Task: estimate the PET-MAD-S 1.6+D3(BJ) (machine-learned potential) result for InGa3Te4 [P3m1].
Answer: shear modulus (Hill average) 17.31 GPa, Young's modulus (Hill average) 43.13 GPa, elastic constant C11 69.74 GPa, elastic constant C12 19.85 GPa, elastic constant C13 9.63 GPa and elastic constant C33 45.19 GPa

Task: estimate the SevenNet-l3i5+D3(BJ) (machine-learned potential) result for NaBiSe2 [R-3m].
Answer: shear modulus (Hill average) 19.14 GPa, Young's modulus (Hill average) 49.30 GPa, elastic constant C11 71.51 GPa, elastic constant C12 26.91 GPa, elastic constant C13 26.66 GPa and elastic constant C33 50.35 GPa

Task: estimate the MEAM (force field) result for NiFe2Co [I4/mmm] (remark: doubtful: it relaxed to a cell whose proportions differ from the given one's by over 8%).
Answer: shear modulus (Hill average) 53.93 GPa, Young's modulus (Hill average) 148.4 GPa, Poisson's ratio (Hill average) 0.376, longitudinal speed of sound in a polycrystal 5.726 km/s, transverse speed of sound in a polycrystal 2.556 km/s and elastic Debye temperature 380.0 K

Task: estimate the PET-OMat-S (machine-learned potential) result for intermetallic MnFe4Pt2Co3 [Pm].
Answer: shear modulus (Hill average) 67.50 GPa, Young's modulus (Hill average) 180.7 GPa, Poisson's ratio (Hill average) 0.338, longitudinal speed of sound in a polycrystal 4.993 km/s, transverse speed of sound in a polycrystal 2.468 km/s and elastic Debye temperature 353.8 K

Task: estimate the PET-OMat-S (machine-learned potential) result for intermetallic FeAuNi2 [Pmma].
Answer: shear modulus (Hill average) 55.45 GPa, Young's modulus (Hill average) 149.0 GPa, Poisson's ratio (Hill average) 0.343, longitudinal speed of sound in a polycrystal 4.432 km/s, transverse speed of sound in a polycrystal 2.164 km/s and elastic Debye temperature 308.0 K

Task: estimate the PBEsol result for ordered Al0.5In0.5N [P3m1] (on the lattice of AlGaN2).
Answer: shear modulus (Hill average) 51.72 GPa, Young's modulus (Hill average) 146.9 GPa, elastic constant C11 381.0 GPa, elastic constant C12 260.2 GPa and elastic constant C13 256.6 GPa

Task: estimate the PET-OMAD-S (machine-learned potential) result for HfZr3C2N2 [Cm].
Answer: shear modulus (Hill average) 154.3 GPa and Young's modulus (Hill average) 378.8 GPa

Q: What does PBEsol give for SnCa6GeO2 [P4/mmm] (remark: doubtful)?
A: The shear modulus (Hill average) is 47.83 GPa, the Young's modulus (Hill average) is 114.0 GPa, the elastic constant C11 is 128.8 GPa, the elastic constant C12 is 22.34 GPa, the elastic constant C13 is 33.07 GPa and the elastic constant C33 is 119.8 GPa.

Task: estimate the PET-OMAD-S (machine-learned potential) result for ordered Ge1.5Si1.5N4 [R3].
Answer: shear modulus (Hill average) 116.0 GPa, Young's modulus (Hill average) 296.7 GPa, elastic constant C11 411.6 GPa, elastic constant C12 143.1 GPa, elastic constant C13 112.9 GPa and elastic constant C33 448.0 GPa

Q: What does MACE-MPA-0 (machine-learned potential) give for intermetallic YHfZr2 [P3m1]?
A: The shear modulus (Hill average) is 38.66 GPa, the Young's modulus (Hill average) is 100.5 GPa, the elastic constant C11 is 141.3 GPa, the elastic constant C12 is 66.52 GPa, the elastic constant C13 is 51.62 GPa and the elastic constant C33 is 133.5 GPa.

Q: What does PBE give for cesium rubidium chloride (Cs2RbCl3) [I4/mmm]?
A: The shear modulus (Hill average) is 6.43 GPa, the Young's modulus (Hill average) is 16.50 GPa, the elastic constant C11 is 20.73 GPa, the elastic constant C12 is 12.18 GPa and the elastic constant C13 is 5.05 GPa.

Task: estimate the SevenNet-0 (machine-learned potential) result for RbMnH3 [Pm-3m].
Answer: shear modulus (Hill average) 28.29 GPa, Young's modulus (Hill average) 67.78 GPa, Poisson's ratio (Hill average) 0.198, longitudinal speed of sound in a polycrystal 4.474 km/s, transverse speed of sound in a polycrystal 2.745 km/s and elastic Debye temperature 386.8 K

Task: estimate the SevenNet-l3i5 (machine-learned potential) result for intermetallic NbMnFe4 [P-6m2].
Answer: shear modulus (Hill average) 73.83 GPa, Young's modulus (Hill average) 185.6 GPa, elastic constant C11 215.8 GPa, elastic constant C12 60.60 GPa, elastic constant C13 81.90 GPa and elastic constant C33 280.2 GPa

Q: What does MACE-MPA-0 (machine-learned potential) give for ordered Hf0.5Ti0.5N [P-6m2]?
A: The shear modulus (Hill average) is 159.8 GPa, the Young's modulus (Hill average) is 398.3 GPa, the elastic constant C11 is 503.2 GPa, the elastic constant C12 is 156.6 GPa, the elastic constant C13 is 118.5 GPa and the elastic constant C33 is 559.2 GPa.

Task: estimate the MACE-MPA-0+D3(BJ) (machine-learned potential) result for lead metastannate (PbSnO3) [Cmcm] (on the lattice of PbGeO3).
Answer: shear modulus (Hill average) 69.96 GPa, Young's modulus (Hill average) 188.2 GPa, Poisson's ratio (Hill average) 0.345, longitudinal speed of sound in a polycrystal 5.462 km/s, transverse speed of sound in a polycrystal 2.658 km/s and elastic Debye temperature 382.7 K

Measurements on ZnO (P63mc) find a shear modulus of 45.5 GPa (single crystal, 298 K) and a Young's modulus of 123 GPa.
Q: What does PET-OMat-S (machine-learned potential) give for zinc monoxide (ZnO) [P42/mnm]?
A: The shear modulus (Hill average) is 34.99 GPa, the Young's modulus (Hill average) is 95.68 GPa, the elastic constant C11 is 145.2 GPa, the elastic constant C12 is 94.34 GPa, the elastic constant C13 is 102.7 GPa and the elastic constant C33 is 213.5 GPa.

Q: What does PET-MAD-S 1.6+D3(BJ) (machine-learned potential) give for ordered ZrS1.75Se0.25 [P3m1]?
A: The shear modulus (Hill average) is 25.29 GPa, the Young's modulus (Hill average) is 62.40 GPa, the elastic constant C11 is 136.3 GPa, the elastic constant C12 is 25.53 GPa, the elastic constant C13 is 11.00 GPa and the elastic constant C33 is 42.32 GPa.

Q: What does r2SCAN+D3(BJ) give for Al3GaSb2As2 [Amm2]?
A: The shear modulus (Hill average) is 38.56 GPa, the Young's modulus (Hill average) is 96.80 GPa, the Poisson's ratio (Hill average) is 0.255, the Vickers hardness (empirical estimate) is 5.822 GPa and the longitudinal speed of sound in a polycrystal is 5.162 km/s.

Q: What does PET-OMat-S (machine-learned potential) give for ordered Ge2.5Si0.5N4 [R-3m]?
A: The shear modulus (Hill average) is 177.8 GPa, the Young's modulus (Hill average) is 417.8 GPa, the elastic constant C11 is 487.4 GPa, the elastic constant C12 is 104.0 GPa, the elastic constant C13 is 48.94 GPa and the elastic constant C33 is 549.8 GPa.

Q: What does MEAM (force field) give for Ni2FeCo [Pmm2]?
A: The shear modulus (Hill average) is 82.09 GPa, the Young's modulus (Hill average) is 217.0 GPa, the Poisson's ratio (Hill average) is 0.322, the longitudinal speed of sound in a polycrystal is 6.042 km/s, the transverse speed of sound in a polycrystal is 3.096 km/s and the elastic Debye temperature is 460.7 K.

When ZnS (P63mc) is measured, the shear modulus is 33.3 GPa (single crystal), the Young's modulus is 87.3 GPa (single crystal), the C11 is 131.2 GPa, the C12 is 66.3 GPa, the C13 is 50.9 GPa and the C33 is 140 GPa (single crystal, ultrasonic).
Q: What does CHGNet 0.3.0 (machine-learned potential) give for wurtzite zinc(II) sulfide?
A: The shear modulus (Hill average) is 22.48 GPa, the Young's modulus (Hill average) is 60.68 GPa, the elastic constant C11 is 100.3 GPa, the elastic constant C12 is 48.64 GPa, the elastic constant C13 is 49.69 GPa and the elastic constant C33 is 109.4 GPa.

Q: What does PBE give for ordered In0.5Ga0.5P [P3m1]?
A: The shear modulus (Hill average) is 37.89 GPa, the Young's modulus (Hill average) is 95.23 GPa, the elastic constant C11 is 117.3 GPa, the elastic constant C12 is 41.89 GPa and the elastic constant C13 is 30.85 GPa.

Task: estimate the PET-OMAD-S+D3(BJ) (machine-learned potential) result for hexagonal tripotassium bismuthide [P63/mmc].
Answer: shear modulus (Hill average) 7.48 GPa, Young's modulus (Hill average) 18.75 GPa, elastic constant C11 26.73 GPa, elastic constant C12 10.22 GPa, elastic constant C13 2.83 GPa and elastic constant C33 29.21 GPa

Task: estimate the AM05 result for Zn2SSe [P-4m2].
Answer: shear modulus (Hill average) 31.71 GPa, Young's modulus (Hill average) 82.39 GPa, elastic constant C11 118.1 GPa, elastic constant C12 30.52 GPa and elastic constant C13 55.51 GPa